First-principles data

Calculations on thulium(III) phosphate (I4₁/amd) with B3LYP, Reuss's bound, as under hydrostatic pressure yield a bulk elastic modulus of 144 GPa. When TmPO4 (I41/amd) is measured, the bulk modulus is 144 GPa (zircon, 300 K, high-pressure XRD).
Calculations on pyrite-type NiS2 (Pa-3) with rVV10 yield a bulk elastic modulus of 92 GPa. As measured, it has a bulk modulus of 109 GPa (vaesite, linear P-V fit to 4 GPa, static compression).
With r2SCAN+D3, we obtain for skutterudite rhodium triarsenide a bulk elastic modulus of 134 GPa. Experiment gives it a bulk modulus of 130 GPa (skutterudite).
With vdW-DF3-opt2, we obtain for chalcopyrite-type zinc silicon diphosphide a bulk elastic modulus of 88 GPa. Measurements on it find a bulk modulus of 97.5 GPa (powder).